In the lab, SrB4O7 (Pmn21) shows an optical gap of 10.33 eV (orthorhombic Pmn21, optical absorption edge). Within HSE06, orthorhombic SrB4O7 (No. 31) is found to have a calculated band gap of 9.22 eV.

monoclinic Ti2VTe4 (No. 12) was studied in r2SCAN, where its calculated band gap equals 0.00 eV.

orthorhombic RbAlH2 (No. 63) was studied in DD-RSH-CAM with spin-orbit coupling, where its offset of the lowest direct gap above the band gap calculated with DD-RSH-CAM equals 0.00 eV.

Within r2SCAN, Li2GeVO5 (P4/nmm) is found to have an average volume per atom of 10.6 Å3/atom.

Hg2SnS2Br2 (P21/c) was studied in r2SCAN+rVV10, where its modulus of rigidity equals 9 GPa and its E-modulus equals 25 GPa.

orthorhombic CdTi2O5 (No. 63) was studied in HSE06, where its average volume per atom equals 12.3 Å3/atom.

monoclinic InVO4 (No. 12) was studied in PBEsol, where its weighted surface energy of the Wulff shape equals 0.436 J/m^2, its surface area fraction of the dominant form on the equilibrium crystal shape equals 75 %, its flatness of the crystal's equilibrium form equals 1.03, its elongation of the Wulff shape equals 1.61, its Wulff shape sphericity Ψ equals 0.78 and its ΔE_f (5 nm particle) equals -2.013 eV per atom.

rhombohedral CaSnF6 (No. 148) was studied in HSE06, where its calculated smallest direct gap equals 8.13 eV.

The (010) surface of Li2CuF4 (Pc) was studied in r2SCAN, where its surface energy σ equals 0.39 J/m^2.

rhombohedral BiInO3 (No. 161) was studied in the study of doping limits (r2SCAN+rVV10, against HSE06's band edges), where its p-type doping limit relative to the valence band maximum equals 1.12 eV.

A (111) slab of orthorhombic Mg3Ga2Ge3 (No. 62) was studied in r2SCAN, where its work function Φ equals 3.73 eV.

tetragonal UCo2Si2 (No. 139) was studied in r2SCAN, where its ΔE for the lowest-energy site swap of two unlike atoms equals 2.56 eV.